DFT results

Compound	Symmetry	System	Method	Result	experimental value
AlNiHf	P-62m, hexagonal	-1.2% uniaxial strain along [1-100]	DFT (r2SCAN)	lattice constant a 6.764 Å; lattice constant c 3.469 Å; density 9.541 g/cm³; mean distance to the nearest neighbour 2.542 Å; shortest distance from Hf to its first shell of neighbours 2.679 Å; longest distance from Hf to its first shell of neighbours 2.987 Å	-
scheelite NbLuO₄	I4₁/a, tetragonal	+0.8% biaxial strain in the (001) plane	hybrid DFT (HSE06)	lattice constant a 5.187 Å; lattice constant c 10.81 Å; density 7.577 g/cm³; mean distance to the nearest neighbour 1.942 Å; shortest distance from Nb to its first shell of neighbours 1.865 Å; longest distance from Nb to its first shell of neighbours 1.865 Å	-
Al₄Ga₃InN₈	P3m1, trigonal	at 6 GPa	hybrid DFT (HSE06)	lattice constant a 3.150 Å; lattice constant c 20.53 Å; density 5.119 g/cm³; mean distance to the nearest neighbour 1.898 Å; shortest distance from N to its first shell of neighbours 1.850 Å; longest distance from N to its first shell of neighbours 2.039 Å	-
Ti₃La₄O₁₂	R-3, rhombohedral	-	DFT (r2SCAN)	lattice constant a 5.565 Å; lattice constant c 26.20 Å; density 6.317 g/cm³; mean distance to the nearest neighbour 2.024 Å; shortest distance from O to its first shell of neighbours 1.870 Å; longest distance from O to its first shell of neighbours 2.097 Å	a = 5.561, c = 26.24 Å (diffraction)